Simulation summary

Q: What does DFT (PBEsol) give for Ni₄PtFeMn₄ (P4mm, #99) (-0.8% biaxial strain in the (001) plane)?
A: The magnetization M is 1.98 μB/atom.

Task: estimate the BEEF-vdW result for Ni₅Co₂Fe (Cmmm, #65).
Answer: magnetization M 1.13 μB/atom

Q: What does DFT-LDA give for Co2Ga2Se5 (P-3m1) (at 1.5 GPa)?
A: The magnetization M is 0.12 μB/atom.

Task: estimate the DFT (PBEsol) result for Sn₆Mn (Cmcm, #63) (at 2 GPa).
Answer: magnetization M 0.42 μB/atom

Task: estimate the hybrid DFT (HSE06) result for CuBr₂ (copper(II) bromide) (Pa3̄, #205) (remark: doubtful).
Answer: magnetization M 0.33 μB/atom

Q: What does DFT (r2SCAN) give for Eu2Zn7Al (P-4m2) (-1% uniaxial strain along [110])?
A: The magnetization M is 1.41 μB/atom.

Q: What does DFT (PBEsol) give for CsCl-type plutonium monoantimonide?
A: The magnetization M is 2.74 μB/atom.
Experimentally, PuSb (Fm-3m) has a saturation moment per atom of 0.34 μB (single crystal, 5 K, SQUID magnetization).

Task: estimate the rev-vdW-DF2 result for CoMn₂S₂O₄ (Cm, #8) (-0.8% uniaxial strain along [010]).
Answer: magnetization M 0.57 μB/atom

Task: estimate the DFT (PBEsol) result for CuPt₄NiCo₄ (Cm, #8).
Answer: magnetization M 0.91 μB/atom

Q: What does HISS give for Mn2Pt3Au3 (Pmmm)?
A: The magnetization M is 1.21 μB/atom.

Task: estimate the hybrid DFT (HSE06) result for MnPd8 (I4/mmm) (-1.5% biaxial strain in the (110) plane).
Answer: magnetization M 0.80 μB/atom

Task: estimate the DFT (r2SCAN) result for Fe₆Mn (C2/m, #12) (+3% uniaxial strain along [010], other dimensions held) (remark: not the ground state; doubtful: it relaxed to a cell whose proportions differ from the given one's by over 8%).
Answer: magnetization M 2.92 μB/atom